Calculated properties

r2SCAN run on RbCsGaF5 (Pmmm) finished: lowest zone-center optical phonon frequency (negative if imaginary) = 53.91 cm^-1, average ε∞ = 1.992, n∞ (orientational average) = 1.411
PET-MAD-S 1.6 (machine-learned potential) run on ordered Mg0.2Zn0.8Se0.8Te0.2 (Imm2) finished: heat of formation = -0.90 eV/atom
LDA run on 2H delafossite CuAlO2, uniaxial strain ε = -4.5% along [1-100] finished: calculated Eg^dir = 2.401 eV
PBEsol run on Pt5Li (C2/m) finished: elastic-constant Debye temperature TD = 303.6 K
r2SCAN run on MgTiF6 (Fm-3m) (remark: doubtful) finished: CBM effective mass = 6.21 m₀
PBEsol run on Mg2HfO4 (Imma) (remark: without LO-TO splitting) finished: maximum zone-center phonon frequency (no LO-TO splitting) = 670 cm^-1
AM05 run on VMn2Zn (P4/mmm) (remark: doubtful) finished: electronic density of states near the Fermi level (within about 0.4 eV) = 0.662 states/eV per atom, spin polarization ratio near the Fermi energy = -26.09 %, largest single-site spin moment (m_max) = 2.417 Bohr magnetons
BEEF-vdW run on ordered Hf0.25Zr0.75Cl2 (R3m) finished: hole effective mass (harmonic mean over directions) = 0.679 m₀, G_Hill = 18.66 GPa, E_VRH = 47.00 GPa, second-order elastic constant C11 = 125.6 GPa, second-order elastic constant C12 = 21.94 GPa, second-order elastic constant C13 = 8.82 GPa
r²SCAN+D4 run on ordered Ga0.25Al0.75Sb0.5As0.5 (Pmm2) (remark: doubtful) finished: static dielectric constant κ = 12.0
rMS-RPBEl run on Cs2AuCdI (P4/nmm), at 4 GPa (remark: doubtful) finished: electronic density of states near the Fermi level (within about 0.2 eV) = 0.263 states/eV per atom
PBEsol run on Ti2PtAl3 (R-3m) finished: heat of formation = -0.66 eV/atom
PET-OMAD-S (machine-learned potential) run on Al2B3P4N (R3m) finished: lowest zone-center optical phonon frequency (negative if imaginary) = -55.25 cm^-1
PBEsol run on CdZn2S2Se (Cmc21) finished: average volume per atom = 21.9 A^3/atom
HSE06 run on Sc3Sb2S (Immm), in the unit cell of Sc3As2S finished: calculated band gap = 0.00 eV
HSE06 run on La2Pt4ZnAg3 (C222), -2% biaxial strain in the (100) plane finished: electronic density of states near the Fermi level (within about 0.2 eV) = 0.292 states/eV per atom, strain energy Es = 9.264 meV atom⁻¹, mean biaxial stress (tension positive) = -3.568 GPa
r2SCAN run on orthorhombic CsPbBr3, +2.4% [100] uniaxial strain, lateral dimensions fixed finished: strain energy Es = 1.233 meV atom⁻¹, uniaxial stress (tension positive) = 0.401 GPa
HSE06 run on BaSrLa2Zn4Si4 (C2/m) finished: average volume per atom = 24.1 A^3/atom
LAK run on rock-salt BaTe finished: average volume per atom = 45.7 A^3/atom [measured: volume 42.62 Å³/atom (diffraction)]
MACE-MPA-0 (machine-learned potential) run on Al3P2As (I-4m2) (remark: without LO-TO splitting) finished: maximum zone-center phonon frequency (no LO-TO splitting) = 427 cm^-1
PBEsol+DMFT run on TaCoGe (F-43m) finished: largest lasting magnetic moment of any d shell in the paramagnetic regime = 0.023 Bohr magnetons, largest instantaneous d-electron local moment = 1.372 Bohr magnetons
r2SCAN run on ordered GaP0.2As0.2Sb0.6 (R3m) finished: heat of formation = -0.27 eV/atom
HSEsol+SOC run on MgHgBeS3 (Imm2), -3% biaxial strain parallel to (001) finished: calculated band gap = 2.55 eV
HSE06 run on PbSnTe2 (R-3m) finished: calculated band gap = 0.67 eV
LAK run on Pd3CuZn2 (P4/mmm) finished: average volume per atom = 14.7 A^3/atom